Hg<sub>8</sub>Cd<sub>3</sub>MoTe<sub>12</sub>(111) surface in No. 1 by r2SCAN+rVV10 -> specific surface energy 0.29 J m-2
LiZnAsO<sub>4</sub>(110) surface in No. 82 by r2SCAN+rVV10 -> specific surface energy 0.84 J m-2
Zr<sub>2</sub>NbB<sub>6</sub>(0001) surface in No. 191 by r²SCAN -> specific surface energy 3.46 J m-2
layered perovskite Ca<sub>3</sub>Ti<sub>2</sub>O<sub>7</sub> by HSE -> computed E<sub>g</sub>^dir 4.16 eV, ρ<sub>calc</sub> 3.83 g/cm^3, energy relative to the most stable decomposition products 25 meV/atom; vs experiment: band gap 3.94 eV (single crystal, 300 K, optical absorption), density 3.75 g/cm³ (annealed at 1200 C)
Mg<sub>4</sub>Rh<sub>7</sub>As<sub>6</sub> in No. 229 by r²SCAN -> formation energy from the elements -0.70 eV atom⁻¹
CaCo<sub>2</sub>Si<sub>3</sub> in No. 63 by r2SCAN+rVV10 -> formation energy from the elements -0.53 eV atom⁻¹
Na<sub>3</sub>Mg<sub>2</sub>SbO<sub>6</sub> in No. 12 by HSE -> volume per atom 11.0 Å³/atom
Ce<sub>3</sub>Rh<sub>4</sub>(10-11) surface in No. 148 by r²SCAN -> specific surface energy 1.18 J m-2